[SCAN] Ba2ScSbO6 [Fm-3m], +1.5% biaxial strain in the (001) plane: computed smallest direct gap = 3.953 eV; vs measured: unstrained Ba2ScSbO6 (Fm-3m): band gap = 4.2 eV (powder, diffuse reflectance)
[HLE17] InAl2P3 [Imm2]: computed smallest direct gap = 2.615 eV
[HISS] Ga₇As₄Sb₃ [R3m, #160], P = 8 GPa: computed smallest direct gap = 0.990 eV
[HSE06] LiYLuF7 [Amm2]: computed smallest direct gap = 8.197 eV
[HSE06] LaRhTe [F-43m]: computed smallest direct gap = 1.516 eV
[PBEsol] Fr2KYI6 [Fm-3m], on the lattice of Fr2KYBr6: computed smallest direct gap = 2.982 eV
[HSE06] ordered In₀.₇₅Ga₀.₂₅P [P3m1, #156]: computed smallest direct gap = 1.265 eV; vs measured: In0.75Ga0.25P (P63mc): band gap = 1.6 eV (nanostructure, 10 K, photoluminescence assigned to band-to-band emission)
[HSE06] Sn₃NO₄F₃ [R3, #146], P = 2.5 GPa (remark: doubtful: two programs disagree under PBEsol): computed smallest direct gap = 2.756 eV
[MGGAC] CsIrSe2 [R-3m]: computed smallest direct gap = 2.008 eV
[WC] PbSnTe₂ [R3m, #160]: computed smallest direct gap = 0.981 eV
[PBEsol0] MgCu₂GeTeSe₃ [Cm, #8]: computed smallest direct gap = 1.621 eV
[HSE06] spinel zinc gallate [Fd3̄m, #227]: computed smallest direct gap = 4.548 eV
[HSE06] NaInTe2 [I4/mcm]: computed smallest direct gap = 1.493 eV
[HSE12] magnesium silicide (Mg₂Si) [Fm3̄m, #225]: computed smallest direct gap = 2.791 eV; vs measured: smallest direct gap = 2.17 eV (roughly, at 77 K, by reflectivity)
[HSE12s] TiSn3S5Se3 [R3m], on the lattice of ZrSn3S5Se3: computed smallest direct gap = 0.952 eV
[r2SCAN] In2GaP3 [I-4m2]: computed smallest direct gap = 1.220 eV